DFT results

DFT (PBEsol) predicts that Y substituting for Sr in Sr2ScPd7P3 (I-4m2) (1 in 4) has a density of states within about 0.4 eV of the Fermi level of 0.371 states/eV per atom. optB86b-vdW predicts that orthorhombic GaY$_{3}$S$_{6}$ (Cmc2$_{1}$, orthorhombic) has a calculated band gap of 2.08 eV. Experiment gives GaY3S6 (Cmc21) a band gap of 2.88 eV (powder, optical absorption edge). HSE06 hybrid DFT gives Au on the Sn site in A15 SnNb$_{3}$ (on 1 of 8 sublattice sites) a substitution energy of 0.92 eV. r2SCAN meta-GGA gives the (1 1 0) monoclinic Co$_{2}$Ir$_{3}$W surface (C2/m, monoclinic) (5.1 Å thick film) a mean distance to the nearest neighbour of 2.487 Å, a distance between the film's outermost nuclei of 3.962 Å and a shortest distance between two atoms of 2.425 Å. HSE12s predicts that monoclinic VBaAs$_{2}$O$_{8}$ (C2/m, monoclinic) has a largest spin moment on one atom of 0.867 μB. r2SCAN meta-GGA gives P on the Te site in monoclinic CdCu$_{2}$SiS$_{2}$Te$_{2}$ (C2, monoclinic) (on 1 of 8 sublattice sites) a lattice constant a of 12.27 Å, a lattice constant b of 5.736 Å, a lattice constant c of 5.758 Å, a mean distance from the doped site to its 4 nearest neighbours of 2.318 Å and a change in volume per atom of -2.232 %. HISS predicts that a nanosheet of trigonal MnS$_{2}$O$_{6}$F$_{2}$ (P$\bar{3}$, trigonal) (layer count 1) has a mean electron mass of 0.64 m_e. r2SCAN+D3(BJ) gives orthorhombic ZrMo$_{3}$S$_{6}$Te$_{2}$ (Imm2, orthorhombic) an energy of formation of -0.96 eV/atom. HSE06 hybrid DFT predicts that Pb substituting for In in CuInTe2 (I-42d) (1 in 8) has a calculated widest gap near the Fermi level of 0.230 eV and a calculated gap between filled and empty levels of 0.000 eV. In the lab, undoped CuInTe2 (I-42d) shows a band gap of 0.96 eV. DFT (PBEsol) predicts that Cd on the In site (site 4 of 6) in monoclinic In$_{2}$PSb (Pm, monoclinic) (on 1 of 12 sublattice sites) (remark: doubtful) has a substitution energy of 0.41 eV. HSE06 hybrid DFT predicts that the neutral C interstitial in monoclinic In$_{2}$Cu$_{9}$Mg (C2/m, monoclinic) (36-atom host supercell) has a density of states within about 0.4 eV of the Fermi level of 0.264 states/eV per atom. DFT (PBEsol) gives the (11$\bar{2}$0) rhombohedral Zr$_{4}$C$_{3}$P surface (R$\bar{3}$m, rhombohedral) (6.7 Å thick film) a work function of 3.47 eV. r2SCAN meta-GGA predicts that In3GaAs3Sb (Amm2) has a lattice constant a of 4.329 Å, a lattice constant b of 8.635 Å and a lattice constant c of 12.23 Å. DFT-LDA predicts that Ba3SrAu6 (Amm2) (remark: doubtful: it includes the strain energy of another functional's geometry) has an energy of formation of -0.55 eV/atom. r2SCAN+D3(BJ)-ATM predicts that Na on the Mg site in tetragonal AlAgMg$_{2}$S$_{4}$ (I$\bar{4}$2m, tetragonal) (on 1 of 10 sublattice sites) has a net spin moment of the cell of 1 μB and a largest spin moment on one atom of 0.066 μB. HSE06 hybrid DFT predicts that the (10$\bar{1}$0) hexagonal Ga$_{2}$RuSc$_{6}$ surface (P$\bar{6}$2m, hexagonal) (19.8 Å thick film) has a density of states within about 0.2 eV of the Fermi level of 0.681 states/eV per atom.